Computed values

| Formula | Space group | Case | Functional | Remark | top zone-centre optical mode [cm^-1] | lab value |
|---|---|---|---|---|---|---|
| CIN | R3m | at 4 GPa | PET-MAD-S 1.6+D3(BJ) (machine-learned potential) | without LO-TO splitting | 2166 | CIN (R3m) at ambient pressure: highest zone-centre phonon 2172 cm⁻¹ (78 K, Raman) |
| Ba2O6YZr | C2/m, no. 12 | - | DFT (r2SCAN) | without LO-TO splitting | 723 | - |
| AlGaMn | P4_2/mmc, no. 131 | - | DFT (PBEsol) | without LO-TO splitting | 395 | - |
| chalcopyrite AgAlSe2 | I-42d | +1% uniaxial strain along [001] | hybrid DFT (HSE06) | without LO-TO splitting | 361 | - |
| kesterite Cu2GeS4Zn | - | +1.5% biaxial strain parallel to (110) | DFT (r2SCAN) | without LO-TO splitting | 359 | - |
| Ag2CuGeS4 | I-4, no. 82 | - | hybrid DFT (HSE06) | without LO-TO splitting | 373 | - |
| ordered Zn0.2Cd0.8S0.4Se0.6 | R3m, no. 160 | +2% biaxial strain parallel to (0001) | DFT (r2SCAN) | without LO-TO splitting | 290 | - |
| AgF2H | P6_3/mmc, no. 194 | - | DFT (PBEsol) | without LO-TO splitting | 2176 | - |
| BaSnN2 | P4/nmm | - | hybrid DFT (HSE06) | without LO-TO splitting | 654 | - |
| CuInS4Si | I-4, no. 82 | -0.5% biaxial strain parallel to (001) | r2SCAN+D4 | without LO-TO splitting | 524 | - |
| beta-Br2Sr | Fm-3m, no. 225 | - | DFT-LDA | without LO-TO splitting | 120 | - |
| Zr4Ga3Si5 | Cm | - | DFT (PBEsol) | without LO-TO splitting | 372 | - |
| In4BiSb3 | P-43m | +1.6% uniaxial strain along [001] | vdW-DF2 | without LO-TO splitting | 138 | - |
| BaMgO2 | P4/nmm, no. 129 | external pressure of 4 GPa | DFT (PBEsol) | without LO-TO splitting | 581 | - |
| CoPtF6 | R-3 | +1.6% biaxial strain in the (10-10) plane, other dimensions held | SevenNet-l3i5 (machine-learned potential) | without LO-TO splitting | 570 | - |
| MnNiO6Pd | P312, no. 149 | - | r2SCAN+rVV10 | without LO-TO splitting | 623 | - |
| ordered Mg0.4Zn0.6O | I-4m2, no. 119 | external pressure of 3 GPa | DFT (PBEsol) | without LO-TO splitting | 626 | - |
| Ge5La | Immm, no. 71 | +0.75% biaxial strain parallel to (100) | DFT (r2SCAN) | without LO-TO splitting | 217 | - |
| KNaTe | F-43m, no. 216 | - | DFT (PBEsol) | without LO-TO splitting | 136 | - |
| AgO4S | P-1, no. 2 | -3% biaxial strain parallel to (010) | PET-OMAD-S (machine-learned potential) | without LO-TO splitting | 1067 | unstrained AgO4S (beta, monoclinic CuSO4-related, P21/c): highest zone-centre phonon 1184 cm⁻¹ (powder, Raman spectroscopy) |
| BIn2LaRh2 | P4/mmm, no. 123 | - | PET-OMat-S (machine-learned potential) | without LO-TO splitting | 413 | - |
| ordered CuBS1.5Se0.5 | C2, no. 5 | -2% biaxial strain parallel to (001) | DFT (PBEsol) | without LO-TO splitting | 678 | - |
| CGaLuO | R-3m, no. 166 | - | DFT (PBEsol) | without LO-TO splitting | 652 | - |
| Ca2SF2 | P-3m1 | +3% shear strain between [0001] and [1-100] | DFT (r2SCAN) | without LO-TO splitting | 333 | - |